{"compound": "LiI (lithium iodide)", "space_group": "P63mc", "system": "-1.5% biaxial strain parallel to (0001)", "method": "GW (G0W0 from PBE)", "calculated smallest direct gap [eV]": 6.399, "experiment": "LiI (P63mc): optical gap 6.12 eV (film, exciton spectrum)"}
{"compound": "Zn5Mg2S6Se", "space_group": "R3m", "method": "LDA", "calculated band gap [eV]": 1.61}
{"compound": "GeSi2O6", "space_group": "C2", "system": "+1% biaxial strain in the (001) plane", "method": "HSE06@PBE", "calculated smallest direct gap [eV]": 6.846}
{"compound": "NiAs-type barium oxide", "space_group": "P63/mmc", "system": "-1% biaxial strain parallel to (0001)", "method": "r2SCAN", "remark": "without LO-TO splitting", "top optical phonon [cm⁻¹]": 439, "experiment": "unstrained BaO (Fm-3m): highest zone-centre phonon 146 cm⁻¹ (infrared TO mode)"}